Simulation summary

orthorhombic K₃Na₆SbAs₂O₁₂ (I222, No. 23); HSE; volume: 15.8 Å³/atom
monoclinic AuAg (P2₁/m, No. 11); MACE-MPA-0 (machine-learned potential); volume: 18.0 Å³/atom
monoclinic SnGeSSe (Pm, No. 6); DFT-LDA; volume: 22.5 Å³/atom
monoclinic MoP₂ (C2/m, No. 12), -1.2% [001] uniaxial strain; GGA-PBEsol; volume: 14.2 Å³/atom
L12 Fe₃Pt, (111) plane strained biaxially by -0.5%; OFR2; volume: 12.6 Å³/atom [observed: unstrained Fe3Pt (Pm-3m): volume = 12.97 Å³/atom (diffraction)]
tetragonal PtNi₂Ga (I4̄m2, No. 119); r²SCAN; volume: 12.5 Å³/atom
tetragonal Li₈Cu (I4/mmm, No. 139), (100) plane strained biaxially by -2%; r²SCAN (remark: doubtful); volume: 17.4 Å³/atom
1T''-NbTe₂, (100) plane strained biaxially by -1.5%; r²SCAN; volume: 27.2 Å³/atom [observed: unstrained NbTe2 (C2/m): volume = 26.20 Å³/atom (diffraction)]
trigonal Pb₄Zn₄S₇Se (P3m1, No. 156); GGA-PBEsol; volume: 25.8 Å³/atom
tetragonal BaLaAlO₄ (I4mm, No. 107); SCAN+rVV10; volume: 13.4 Å³/atom
Ge5Si3 (P-4m2); r²SCAN; volume: 21.7 Å³/atom
Sc2CuC2 (C2/m), -2% uniaxial strain along [001]; PET-OMat-S (machine-learned potential) (remark: doubtful: it relaxed to a cell whose proportions differ from the given one's by over 8%); volume: 13.4 Å³/atom
tetragonal CaIn₂Te₄ (I422, No. 97); r²SCAN; volume: 34.6 Å³/atom
tetragonal La₂Fe₂O₃S₂ (I4/mmm, No. 139), +2.4% [110] uniaxial strain; PET-OMat-S (machine-learned potential); volume: 17.1 Å³/atom
monoclinic Ga₄SbAs₃ (Cm, No. 8), +3% [001] uniaxial strain; r²SCAN+SOC; volume: 24.7 Å³/atom
tetragonal MgSc₃Pt₂ (P4/mmm, No. 123); GGA-PBEsol; volume: 18.8 Å³/atom